When triclinic In<sub>2</sub>BF<sub>5</sub> (P-1) is calculated with hybrid DFT (HSE06), the theoretical bandgap is 3.42 eV. When monoclinic Pb<sub>2</sub>SiSe<sub>4</sub> (P2/c) is calculated with DFT (r2SCAN), the theoretical bandgap is 1.06 eV. We ran evGW0 on rhombohedral Ti<sub>2</sub>PbBaO<sub>6</sub> (R3m) and found that its theoretical bandgap is 4.54 eV. When K2SbAsSe4 (C2) (start: r²SCAN) is calculated with GW (G0W0@r2SCAN), the theoretical bandgap is 2.30 eV. We ran r2SCAN+rVV10 on tetragonal HgSrI (P4/nmm) and found that its theoretical bandgap is 0.00 eV. We ran r2SCAN+rVV10 on rhombohedral MgBi<sub>2</sub>I<sub>2</sub> (R-3m) and found that its theoretical bandgap is 0.83 eV. We ran DD-r2SCANH with spin-orbit coupling on monoclinic SnThTl<sub>2</sub>Te<sub>4</sub> (C2/m) and found that its theoretical bandgap is 1.28 eV. When tetragonal LuRb<sub>3</sub>F<sub>6</sub> (I4/mmm) is calculated with hybrid DFT (HSE06), the theoretical bandgap is 6.75 eV. We ran GW (G0W0@r2SCAN) on K2Se3 (Cmc21) (start: r²SCAN) and found that its theoretical bandgap is 2.08 eV. When monoclinic Zn<sub>12</sub>As<sub>2</sub>S<sub>15</sub> (Cm) is calculated with hybrid DFT (HSE06), the theoretical bandgap is 2.39 eV. When rhombohedral CsSbTe<sub>2</sub> (R-3m) is calculated with DFT-PBE, the theoretical bandgap is 0.67 eV. When tetragonal HgRb<sub>2</sub>F<sub>4</sub> (I4/mmm) is calculated with hybrid DFT (HSE06), the theoretical bandgap is 3.62 eV. When orthorhombic LiSi<sub>2</sub>N<sub>3</sub> (Cmc2<sub>1</sub>) is calculated with GW (G0W0@r2SCAN), the theoretical bandgap is 7.43 eV. Experiment gives it a band gap of 6.4 eV (powder). We ran DFT (r2SCAN) on cubic NaAsF<sub>6</sub> (Fm-3m) and found that its theoretical bandgap is 6.38 eV. We ran hybrid DFT (HSE06) on TaNb5As4Se10 (I4mm) and found that its theoretical bandgap is 1.33 eV. When orthorhombic GaBaSbO (Pmn2<sub>1</sub>) is calculated with hybrid DFT (HSE06), the theoretical bandgap is 1.52 eV.